1. Hf3TiGe4 (Cmmm, No. 65): PBE near-Fermi-level density of states (DOS, window half-width ≈ 0.2 eV) 0.273 states/eV per atom
2. TaMo3SeTe7, isolated sheet: PBEsol near-Fermi-level density of states (DOS, window half-width ≈ 0.2 eV) 0.324 states/eV per atom
3. BiRuO3 (R3c, No. 161), ε_biax = -3% in the (0001) plane: PBE near-Fermi-level density of states (DOS, window half-width ≈ 0.2 eV) 0.783 states/eV per atom, strain-induced change in total energy 16.35 meV/atom, half-trace of the in-plane stress tensor (compression negative) -5.299 GPa
4. TiWCo4 (F-43m): WC near-Fermi-level density of states (DOS, window half-width ≈ 0.2 eV) 1.708 states/eV per atom, largest local magnetic moment (spin contribution) 0.000 μB
5. PdCoGeSi (Pm, No. 6): r2SCAN near-Fermi-level density of states (DOS, window half-width ≈ 0.2 eV) 0.291 states/eV per atom
6. MnCo4Ni3 (P-4m2, No. 115), ε_biax = -1.6% in the (100) plane: PBEsol near-Fermi-level density of states (DOS, window half-width ≈ 0.2 eV) 1.207 states/eV per atom, spin polarization near the Fermi level -22.38 %, largest local magnetic moment (spin contribution) 2.576 μB, strain-induced change in total energy 4.699 meV/atom, half-trace of the in-plane stress tensor (compression negative) -4.578 GPa
7. WCo7 (Pmm2, No. 25), ε_biax = +1.5% in the (100) plane: PBE near-Fermi-level density of states (DOS, window half-width ≈ 0.2 eV) 1.117 states/eV per atom, spin polarization near the Fermi level -35.93 %, largest local magnetic moment (spin contribution) 1.654 μB, half-trace of the in-plane stress tensor (compression negative) 5.388 GPa
8. α-Ti (P63/mmc, No. 194): PBEsol near-Fermi-level density of states (DOS, window half-width ≈ 0.2 eV) 1.054 states/eV per atom, Hill shear modulus 43.60 GPa, VRH Young's modulus 116.6 GPa, C11 177.9 GPa, C12 94.91 GPa, C13 83.12 GPa [expt.: shear modulus = 42 GPa (α, 300 K), Young's modulus = 107 GPa (>99% pure), C11 = 162 GPa (hcp, single crystal), C12 = 92 GPa (hcp alpha, single crystal, ultrasonic), C13 = 69 GPa (α, hexagonal close-packed, single crystal, 298 K, adiabatic)]
9. TaGeSi (Fdd2, No. 43), +1.5% strain along [100], no Poisson relaxation: r2SCAN near-Fermi-level density of states (DOS, window half-width ≈ 0.2 eV) 0.262 states/eV per atom, strain-induced change in total energy 3.888 meV/atom, tension-positive uniaxial stress 5.412 GPa
10. Ta2S5 (Cmmm, No. 65): AM05 near-Fermi-level density of states (DOS, window half-width ≈ 0.2 eV) 0.563 states/eV per atom
11. AgCuSn (I4/mmm, No. 139), ε_[110] = +1.2%, uniaxial: PBE near-Fermi-level density of states (DOS, window half-width ≈ 0.2 eV) 0.324 states/eV per atom, strain-induced change in total energy 0.500 meV/atom, tension-positive uniaxial stress 0.720 GPa
12. TiMo3N4 (P2/m, No. 10), ε_biax = +1.6% in the (001) plane: r2SCAN near-Fermi-level density of states (DOS, window half-width ≈ 0.2 eV) 0.442 states/eV per atom, strain-induced change in total energy 9.785 meV/atom, half-trace of the in-plane stress tensor (compression negative) 9.903 GPa